{"compound": "marcasite-type RuSb2", "method": "hybrid DFT (HSE06)", "calculated band gap [eV]": 0.49, "lab value": "band gap 0.33 eV (electrical transport)"}